DFT results

PET-OMat-S (machine-learned potential) gives HfZr2N3 [P-3m1] an average volume per atom of 12.0 Å^3/atom.
DFT (PBEsol) gives MoTaC₂ (molybdenum tantalum carbide) [P-3m1] an average volume per atom of 10.9 Å^3/atom.
PET-MAD-S 1.6 (machine-learned potential) gives the Ca-Cu compound CaCu₂ [I4/mmm] an average volume per atom of 17.9 Å^3/atom.
PET-OMAD-S (machine-learned potential) gives BaMg₃S₄ (barium magnesium sulfide) [Pm-3m] an average volume per atom of 22.4 Å^3/atom.
DFT-LDA gives rutile-type ruthenium dioxide an average volume per atom of 10.1 Å^3/atom. Measurements on it find a volume of 10.45 Å³/atom (diffraction).
DFT-LDA predicts that LiCuGa₂Te₄ (lithium copper gallium telluride) [I-4] has an average volume per atom of 26.8 Å^3/atom.
DFT (PBEsol) predicts that ScCuS₂ (scandium copper sulfide) [P3m1] (uniaxially strained by +0.8% along [0001]) has an average volume per atom of 17.6 Å^3/atom. Experimentally, unstrained ScCuS2 (P3m1) has a volume of 18.40 Å³/atom (diffraction).
WC gives Cu₃In₂GaO₆ (copper indium gallium oxide) [C2/m] an average volume per atom of 12.9 Å^3/atom.
PBEsol+D3 gives Na3As-type lithium phosphide (under biaxial strain of -1% in the (0001) plane) an average volume per atom of 13.7 Å^3/atom. Experiment gives unstrained Li3P (P63/mmc) a volume of 14.63 Å³/atom (167 K, diffraction).
PET-OMat-S (machine-learned potential) gives SnSi3 [P3m1] (-2.4% biaxial strain in the (0001) plane) an average volume per atom of 23.0 Å^3/atom.
DFT (PBEsol) predicts that AsB₂Sb [R3m] (at p = 4 GPa) has an average volume per atom of 15.3 Å^3/atom.
PET-MAD-S 1.6 (machine-learned potential) gives D022 VAl3 [I4/mmm] (at 6 GPa) an average volume per atom of 13.8 Å^3/atom.